Calculated properties

compound  space group  theory  share of its atoms other than O and H that dissolve or leave as gas at pH 0 and 0 V [%]  volume of the solids with oxygen that it turns into at pH 0 and 0 V, over its own  driving force to decompose in water at pH 0 and 0 V [eV per atom]
TlMo3S3  P63/m  a Pourbaix diagram (r2SCAN+rVV10, with tabulated energies of ions and oxides)  36  0.0  0.43